| formula | symmetry | system | theory | remark | result | expt. |
|---|---|---|---|---|---|---|
| Hg4SnSe5 | I4/mmm | - | MACE-MPA-0 (machine-learned potential) | - | volume 25 Å³ per atom | - |
| Y2ScRh3Ni3In3 | Imm2 | -0.5% biaxial strain in the (010) plane | HSE12s | - | calculated band gap 0.0 eV | - |
| InAl3Bi4 | P3m1 | - | rev-vdW-DF2 | - | formation energy 0.1 eV per atom | - |
| W3Fe | R-3m | - | hybrid DFT (HSE06) | - | net magnetic moment 0.0 μB per atom | - |
| L12 MnPt3 | Pm-3m | - | DFT (r2SCAN) | - | density of states within about 0.2 eV of the Fermi level 0.698 states/eV per atom; mean Fermi velocity 4.640 10⁵ m/s; spin polarisation near the Fermi level 21.11 %; largest spin moment on one atom 4.128 μB | ordered moment 3.72 μB (for Mn, Mn site, incompletely ordered alloy, polarized neutron diffraction) |
| YPt5Al2 | I4/mmm | - | DFT (PBEsol) | - | calculated band gap 0.0 eV | - |
| Pb6SSe5 | C2/m | - | HISS | - | calculated band gap 0.9 eV | - |
| CaMg2Pt3 | P4/mmm | on the lattice of CaMg2Au3 | HSE12 | - | density of states within about 0.2 eV of the Fermi level 0.282 states/eV per atom | - |
| CaTiPt2Ge | I-4m2 | - | DFT (r2SCAN) | - | volume 19 Å³ per atom | - |
| yttrium(III) selenide | C2/m | - | hybrid DFT (HSE06) | - | calculated smallest direct gap 2.537 eV | - |
| WRhAl | P3_112 | - | DFT (r2SCAN) | - | density 11.91 g/cm³; mean distance to the nearest neighbour 2.684 Å; lattice constant a 4.764 Å; lattice constant c 6.675 Å; mean distance from the Rh site to its 12 nearest neighbours 2.740 Å | - |
| Zr3ScSb2 | P-4m2 | - | PET-OMAD-S (machine-learned potential) | - | highest zone-centre vibration of the computed cell 288.0 cm⁻¹; energy of mixing from Sc2Sb and Zr2Sb in the P4/nmm structure 32.37 meV/atom | - |
| Zn2Ag2Al | I4/mmm | - | r2SCAN+SOC | - | density of states within about 0.2 eV of the Fermi level 0.270 states/eV per atom | - |
| potassium auride | Cmcm | - | SOGGA11 | - | calculated band gap 0.0 eV | - |
| Ba2SrCa | Cmm2 | - | r2SCAN+SOC | without LO-TO splitting | highest zone-center phonon frequency 118 cm⁻¹ | - |
| Sc3AlN4 | I4/mmm | -1% biaxial strain in the (001) plane | mBEEF | - | energy relative to the unstrained cell 2.655 meV/atom; mean in-plane stress, positive in tension -4.369 GPa | - |
| Ru2CoAl3 | P4/mmm | - | r2SCAN+rVV10 | - | formation energy -0.6 eV per atom | - |
| K2HgSiS3Se | Cm | - | MACE-MPA-0 (machine-learned potential) | - | volume 28 Å³ per atom | - |
| K3Na3H4F2 | Cm | - | DFT (r2SCAN) | - | hole mass (harmonic mean over directions) 5.628 m_e; highest zone-centre vibration of the computed cell 913.3 cm⁻¹; energy of mixing from K3H2F and Na3H2F in the P-3m1 structure 51.20 meV/atom | - |
| PbMg4SeTe4 | I4/mmm | - | hybrid DFT (HSE06) | - | calculated band gap 0.9 eV | - |
| AuCrSe2 | R3m | - | DFT (LDA) | - | largest spin moment on one atom 2.752 μB | - |
| BaMoRuAs2 | I-4m2 | - | DFT (r2SCAN) | - | formation energy -0.6 eV per atom | - |
| Hf3ZrTi2N6 | P-6m2 | - | SCAN | - | density of states within about 0.4 eV of the Fermi level 0.278 states/eV per atom | - |
| Ba2CaPbSe4 | P2/m | on the lattice of Ba2CaPbTe4 | DFT (PBEsol) | without LO-TO splitting | highest zone-center phonon frequency 141 cm⁻¹ | - |
| Pd5Sn | C2/m | - | hybrid DFT (HSE06) | - | bulk modulus 169 GPa | - |
| magnesium niobate | C2/m | - | DD-RSH-CAM | - | calculated smallest direct gap 6.916 eV | MgNb2O6 (Pbcn): optical gap 4.2 eV (single crystal, 15 K, optical absorption edge) |
| InTe | P-3m1 | - | PET-MAD-S 1.6+D3(BJ) (machine-learned potential) | - | volume 35 Å³ per atom | InTe (Fm-3m): volume 29.22 Å³/atom (diffraction) |
| InGaBAlAs4 | Pm | on the lattice of InGaBAlP4 | DFT (PBEsol) | without LO-TO splitting | highest zone-center phonon frequency 633 cm⁻¹ | - |
| NbAl2Mn3 | P4/mmm | - | DFT (PBEsol) | - | formation energy -0.2 eV per atom | - |
| TiMoS2Te2 | P3m1 | - | rVV10 | - | formation energy -0.7 eV per atom | - |
| Sr2Au | Pnnm | +2.4% biaxial strain in the (010) plane | hybrid DFT (HSE06) | without LO-TO splitting | highest zone-center phonon frequency 124 cm⁻¹ | - |
| CaScS2 | P4/mmm | - | DFT (PBEsol) | - | resistivity times mean free path, ρλ (mean over directions) 15.87 10⁻¹⁶ Ω m²; resistivity times mean free path, ρλ (in the basal plane) 15.55 10⁻¹⁶ Ω m²; resistivity times mean free path, ρλ (along c) 16.55 10⁻¹⁶ Ω m²; Poisson's ratio (Hill average) 0.221; longitudinal speed of sound in a polycrystal 7.007 km/s; transverse speed of sound in a polycrystal 4.193 km/s | - |